Computed values

cubic perovskite BaTiO3 by PBEsol → mean atomic volume 12.6 Å3/atom [experiment: volume = 12.86 Å³/atom (diffraction)]
Pb2In2O5 (space group Ima2) by PBEsol+D3(BJ) → mean atomic volume 15.9 Å3/atom